Simulation summary

Formula & Symmetry & Functional & Volume [Å³ per atom] & measured \\
\hline
ordered Sr0.25Ca0.75O & R-3m, No. 166 & r²SCAN & 15 & - \\
Cl8 Tl6 Zn1 & Fm-3m, No. 225 & HSE & 35 & - \\
Cu2 S1 Se2 Si1 & Cmc21, No. 36 & HSE & 20 & - \\
Ca2 Fe1 Li1 N2 & P42/mnm, No. 136 & r²SCAN & 16 & - \\
Ga2 Mg3 Si2 & Immm, No. 71 & r²SCAN & 19 & - \\
O24 V1 Zr11 & P1, No. 1 & r²SCAN & 12 & - \\
Be1 S5 Zn4 & I-4m2, No. 119 & r²SCAN & 18 & - \\
Ag2 Ba3 & R-3, No. 148 & r2SCAN+rVV10 & 40 & - \\
S2 Se1 Zn3 & Fdd2, No. 43 & r2SCAN+rVV10 & 20 & - \\
Al1 P1 Se1 Zn1 & R3m, No. 160 & r²SCAN & 21 & - \\
As2 Pa1 & P4/nmm, No. 129 & rev-vdW-DF2 & 22 & volume 21.33 Å³/atom (diffraction) \\
Cl1 O8 Pb2 Se2 V1 & P21, No. 4 & r2SCAN+rVV10 & 15 & volume 15.75 Å³/atom (293 K, diffraction) \\
n = 2 Ruddlesden–Popper Sr3Ti2O7 & - & HSE & 13 & volume 12.92 Å³/atom (diffraction) \\
Se3 Y4 & Cmmm, No. 65 & r²SCAN & 26 & - \\
TeO3 (tellurium trioxide) & R-3c, No. 167 & HSE & 12 & volume 11.35 Å³/atom (diffraction) \\
Cu1 Ga5 Te8 & P-42m, No. 111 & r2SCAN+rVV10 & 30 & - \\
As2 Sb4 Se3 & P-3m1, No. 164 & r2SCAN+rVV10 & 27 & - \\
FeSi-type RuSi & P213 & r2SCANh & 13 & - \\
defect chalcopyrite zinc indium telluride & - & r2SCAN+rVV10 & 33 & - \\
Cu2 La4 Pd5 & P2/m, No. 10 & r²SCAN & 22 & - \\
C1 Pb1 Th2 & P63/mmc, No. 194 & r²SCAN & 26 & - \\
In2 Li2 S6 Si1 & Cc, No. 9 & r2SCAN+rVV10 & 22 & volume 21.87 Å³/atom (296 K, diffraction) \\
Co4 Cu1 Ni7 & P-3m1, No. 164 & r²SCAN & 11 & - \\
As1 Cs1 F4 O1 & P21/c, No. 14 & r2SCAN+rVV10 & 16 & - \\